Computed values

ordered NdGa0.5Al0.5O3 (P2_1/c, No. 14)
functional: GW (G0W0 from r2SCAN)
remark: 4f levels left out
calculated band gap E_g: 6.88 eV

V4Lu3PbO16 (Amm2, No. 38)
functional: r2SCAN
calculated band gap E_g: 0.77 eV

CdCu2O4 (I4_1/amd, No. 141)
functional: r2SCAN
calculated band gap E_g: 0.80 eV

CuI (P4/nmm)
functional: HSE06+D3
calculated band gap E_g: 2.87 eV
experiment: CuI (F-43m): band gap = 3.0 eV (approximate)

Ruddlesden–Popper TiNdNaO4 (P4/nmm, No. 129)
functional: HSE06
remark: 4f levels left out
calculated band gap E_g: 4.27 eV

PtLu (Pm-3m, No. 221)
functional: r2SCAN+rVV10
calculated band gap E_g: 0.00 eV

SrPr3Ni4 (P21/m)
functional: r2SCAN
remark: 4f levels left out
calculated band gap E_g: 0.00 eV

BiLi2Rb4Sb (Pmma, No. 51)
functional: HSE06+D3
calculated band gap E_g: 0.96 eV

LiGe2N3 (Cc, No. 9)
functional: HSE06
calculated band gap E_g: 3.58 eV
experiment: LiGe2N3 (Cmc21): optical gap = 3.9 eV (at room temperature, by diffuse reflectance, on a powder)

Bi2MgBa2 (Ibam, No. 72)
functional: r2SCAN+rVV10
calculated band gap E_g: 0.84 eV

Mo3KSe3 (P6_3/m, No. 176)
functional: PBE
calculated band gap E_g: 0.00 eV

PdBa2F6 (Cmce, No. 64)
functional: HSE06
calculated band gap E_g: 4.12 eV

RbBr2F (P-6m2, No. 187)
functional: DD-r2SCANH with spin-orbit coupling
calculated band gap E_g: 4.73 eV

AgLuTe2 (P2/m, No. 10)
functional: HSE06
calculated band gap E_g: 1.47 eV

spinel-type MoLi2O4
functional: DD-r2SCANH with spin-orbit coupling
calculated band gap E_g: 6.98 eV

SnBaNa2Te4 (I-42m, No. 121)
functional: HSE06
calculated band gap E_g: 1.13 eV

K2SiF6 (R-3m, No. 166)
functional: r2SCAN
calculated band gap E_g: 8.61 eV
experiment: K2SiF6 (Fm-3m): optical gap = 9.6 eV (powder, 7.3 K, exciton peak in synchrotron VUV luminescence excitation spectrum)

NiTiP (Pnma, No. 62)
functional: r2SCAN
calculated band gap E_g: 0.00 eV

Ga4Pt4Cs (I4/m, No. 87)
functional: r2SCAN+rVV10
calculated band gap E_g: 0.00 eV

NiPrGe (Pnma, No. 62)
functional: r2SCAN
remark: 4f levels left out
calculated band gap E_g: 0.00 eV

TaTc (Pm-3m)
functional: r2SCAN+rVV10
calculated band gap E_g: 0.00 eV

HgCs2F4 (I4/mmm, No. 139)
functional: r2SCAN
calculated band gap E_g: 2.54 eV

CuAlTe2 (I-42d)
functional: r2SCAN
calculated band gap E_g: 1.65 eV
experiment: band gap = 2.06 eV

HfGeSe (P4/nmm, No. 129)
functional: HSE06
calculated band gap E_g: 0.00 eV